DFT results

Calculations on AgAlSeTe [Cc] with rev-vdW-DF2 yield an electron effective mass m* of 0.11 m_e.

With rVV10, we obtain for ordered BeBr1.5I0.5 [Cm] (on the lattice of Be2Cl3I) a lowest zone-centre optic mode frequency (negative when imaginary) of 63.48 cm^-1.

With r²SCAN, we obtain for SrMg2Ti2O7 [Imm2] (-3% uniaxial strain along [100]) an E_strain of 7.516 meV per atom and an axial stress under uniaxial loading (tensile positive) of -6.854 GPa.

With HISS, we obtain for MnPt8 [I4/mmm] (+4.5% shear strain between [100] and [001]) (remark: doubtful) an E_strain of 11.94 meV per atom and a shear stress τ of 5.672 GPa.

With rSCAN, we obtain for ZrHf3CN3 [Amm2] an electronic density of states near the Fermi level (within about 0.2 eV) of 0.253 states/eV per atom.

With PBEsol, we obtain for ordered In0.5Ga0.5P0.25As0.75 [R3m] (+3% biaxial strain in the (10-10) plane, other dimensions held) (remark: without LO-TO splitting) an ω_max(Γ) of 295 cm^-1.

Calculations on full-Heusler MnCo2Sn (+3% biaxial strain in the (001) plane, other dimensions held) with HSE06 (remark: doubtful) yield an E_strain of 14.09 meV per atom and a ⟨σ_∥⟩ (tension positive) of 4.357 GPa.

With PET-OMat-S (machine-learned potential), we obtain for L12 Fe3Ga [Pm-3m] an average volume per atom of 12 Å3/atom. Experiment gives Fe3Ga (Pm-3m) a volume of 12.67 Å³/atom (diffraction).

Calculations on Pt6SnSb [Fm-3m] with mBEEF yield an electronic density of states near the Fermi level (within about 0.2 eV) of 0.435 states/eV per atom.

Calculations on ordered Si0.5Ge0.125Sn0.375 [P-43m] with PET-OMat-S (machine-learned potential) yield a lowest zone-centre optic mode frequency (negative when imaginary) of 68.86 cm^-1.

Calculations on LaGd2Pb9 [P-3m1] with PBEsol yield an average volume per atom of 28 Å3/atom.

Calculations on monoclinic aluminum niobate (+3% uniaxial strain along [010], other dimensions held) with PBEsol yield a lowest zone-centre optic mode frequency (negative when imaginary) of 103.0 cm^-1, a ⟨ε_∞⟩ of 4.213 and a polarization-averaged long-wavelength refractive index of 2.053.

Calculations on ordered SnS0.2Se0.4Te0.4 [R3m] (on the lattice of Ge5SSe2Te2) with PBEsol yield an electronic density of states near the Fermi level (within about 0.2 eV) of 0.130 states/eV per atom.

With r2SCAN+rVV10, we obtain for ReMo2Se2Te4 [P-6m2] an electronic density of states near the Fermi level (within about 0.2 eV) of 0.232 states/eV per atom.

Calculations on Cu5Mg [R32] with r2SCAN+SOC yield an average volume per atom of 12 Å3/atom.

Calculations on Co2Pt8ZnCd [I4/mmm] (at 5 GPa) with PBEsol (remark: without LO-TO splitting) yield an ω_max(Γ) of 261 cm^-1.